{"compound": "MgCdZn2Te4", "space_group": "I-4m2", "method": "DFT (r2SCAN)", "lattice constant a [Å]": 5.911, "lattice constant c [Å]": 11.70, "density [g/cm³]": 6.319, "mean distance to the nearest neighbour [Å]": 2.850}
{"compound": "La4Ga2O", "space_group": "I4/mmm", "method": "DFT (r2SCAN)", "lattice constant a [Å]": 4.865, "lattice constant c [Å]": 16.45, "density [g/cm³]": 6.065, "mean distance to the nearest neighbour [Å]": 2.763}
{"compound": "Co2PtNi2Al5", "space_group": "P4mm", "method": "DFT (PBEsol)", "lattice constant a [Å]": 2.831, "lattice constant c [Å]": 15.04, "density [g/cm³]": 7.787, "mean distance to the nearest neighbour [Å]": 2.481}
{"compound": "Ti3Mo2C2N3", "space_group": "R3m", "system": "at 4 GPa", "method": "DFT (r2SCAN)", "lattice constant a [Å]": 3.008, "lattice constant c [Å]": 37.64, "density [g/cm³]": 6.782, "mean distance to the nearest neighbour [Å]": 2.114, "shortest distance from Mo to its first shell of neighbours [Å]": 2.119, "longest distance from Mo to its first shell of neighbours [Å]": 2.248}
{"compound": "WNi7", "space_group": "I4/mmm", "method": "DFT (PBEsol)", "lattice constant a [Å]": 3.550, "lattice constant c [Å]": 13.90, "density [g/cm³]": 11.27, "mean distance to the nearest neighbour [Å]": 2.457}
{"compound": "monoclinic Cu2SiS3", "system": "(001) biaxial strain, ε = -1.5%", "method": "hybrid DFT (HSE06)", "lattice constant a [Å]": 6.256, "lattice constant b [Å]": 11.06, "lattice constant c [Å]": 6.348, "density [g/cm³]": 3.982, "mean distance to the nearest neighbour [Å]": 2.166, "shortest distance from Cu to its first shell of neighbours [Å]": 2.275, "experiment": "Cu2SiS3 (low-temperature form, Cc): a = 5.29, c = 10.156 Å (298 K, on the paper's own axes); unstrained Cu2SiS3 (low-temperature, Cc): density = 3.63 g/cm³"}
{"compound": "C19H14F6N2", "space_group": "P-1", "method": "HSE06+D3", "lattice constant a [Å]": 8.946, "lattice constant b [Å]": 9.194, "lattice constant c [Å]": 11.31, "density [g/cm³]": 1.529, "mean distance to the nearest neighbour [Å]": 1.188, "shortest distance from C to its first shell of neighbours [Å]": 1.077, "experiment": "a = 8.858, b = 9.351, c = 11.404 Å (single crystal, 90 K, single-crystal X-ray diffraction, on the paper's own axes)"}
{"compound": "In4Ga3AlAs8", "space_group": "P-4m2", "system": "+1.5% [110] uniaxial strain", "method": "hybrid DFT (HSE06)", "lattice constant a [Å]": 4.179, "lattice constant c [Å]": 23.53, "density [g/cm³]": 5.234, "mean distance to the nearest neighbour [Å]": 2.524, "shortest distance from In to its first shell of neighbours [Å]": 2.622, "longest distance from In to its first shell of neighbours [Å]": 2.625}
{"compound": "Lu2ScAlO6", "space_group": "C2/m", "method": "hybrid DFT (HSE06)", "lattice constant a [Å]": 9.278, "lattice constant b [Å]": 5.366, "lattice constant c [Å]": 5.309, "density [g/cm³]": 7.763, "mean distance to the nearest neighbour [Å]": 1.975, "β of the conventional cell [°]": 123.1}
{"compound": "tin(IV) oxide", "system": "2D form", "method": "DFT (PBEsol)", "lattice constant a [Å]": 3.200, "mean distance to the nearest neighbour [Å]": 2.104, "height between the outermost atoms [Å]": 2.015}
{"compound": "Ag2P2S7", "space_group": "C2/m", "method": "DFT (r2SCAN)", "lattice constant a [Å]": 9.053, "lattice constant b [Å]": 10.33, "lattice constant c [Å]": 5.685, "density [g/cm³]": 3.337, "mean distance to the nearest neighbour [Å]": 2.108, "β of the conventional cell [°]": 109.9}
{"compound": "stannite copper manganese tin sulfide", "system": "+1% [001] uniaxial strain", "method": "DFT (PBEsol)", "lattice constant a [Å]": 5.397, "lattice constant c [Å]": 10.79, "density [g/cm³]": 4.532, "mean distance to the nearest neighbour [Å]": 2.308, "shortest distance from Cu to its first shell of neighbours [Å]": 2.276, "longest distance from Cu to its first shell of neighbours [Å]": 2.276, "experiment": "unstrained Cu2MnSnS4 (I-42m): a = 5.52, c = 10.812 Å (295 K, powder XRD); unstrained Cu2MnSnS4 (tetragonal, I-42m): density = 4.38 g/cm³"}